Calculated properties

formula, symmetry, experiment, method, remark, result
AgBi2F12, P-1, -, HSE06 hybrid DFT, -, optical permittivity ε_opt 2.65; refractive index 1.63; birefringence 0.078; R (below Eg) 0.057; electronic polarizability αe 18.1 Å³ per formula unit
trigonal FeInF6, "P-31c, No. 163", -, r²SCAN+U and HSE06, -, optical permittivity ε_opt 2.38; ionic contribution to the dielectric constant 5.00; refractive index 1.54; birefringence 0.032; R (below Eg) 0.046; electronic polarizability αe 7.89 Å³ per formula unit
monoclinic Ca2MnSbO6, "P21/m, No. 11", -, HSE06 hybrid DFT, -, optical permittivity ε_opt 4.22; refractive index 2.05; birefringence 0.176; R (below Eg) 0.119; electronic polarizability αe 14.6 Å³ per formula unit
rhombohedral Ni2ScAsO6, "R3, No. 146", -, r²SCAN+U and HSE06, -, optical permittivity ε_opt 4.26; ionic contribution to the dielectric constant 8.53; refractive index 2.06; birefringence 0.016; R (below Eg) 0.121; electronic polarizability αe 12.5 Å³ per formula unit
rhombohedral Ge3As2Se6, "R-3m, No. 166", -, r²SCAN and r²SCAN+rVV10, has imaginary modes, optical permittivity ε_opt 40.6; refractive index 6.37; birefringence 1.865; R (below Eg) 0.531; electronic polarizability αe 54.7 Å³ per formula unit; maximum polar LO phonon wavenumber 228 cm^-1
Mg2Si, Fm-3m, "electronic permittivity = 13.3 (300 K, quoted from Madelung's handbook), refractive index = 4 (at 550 nm, approximate value)", r2SCAN meta-GGA, -, optical permittivity ε_opt 12.8; ionic contribution to the dielectric constant 6.96; refractive index 3.57; birefringence 0.000; R (below Eg) 0.317; electronic polarizability αe 12.1 Å³ per formula unit
triclinic Y2SiO4(CO3), "P-1, No. 2", "refractive index = 1.824 (iimoriite, at 589 nm, triclinic mineral)", HSE06 hybrid DFT, -, optical permittivity ε_opt 3.18; refractive index 1.78; birefringence 0.083; R (below Eg) 0.079; electronic polarizability αe 12.6 Å³ per formula unit
Ag3NbSe2S2, Cmm2, -, r²SCAN and r²SCAN+rVV10, -, optical permittivity ε_opt 5.19; ionic contribution to the dielectric constant 0.37; refractive index 2.28; birefringence 0.027; R (below Eg) 0.152; electronic polarizability αe 30.8 Å³ per formula unit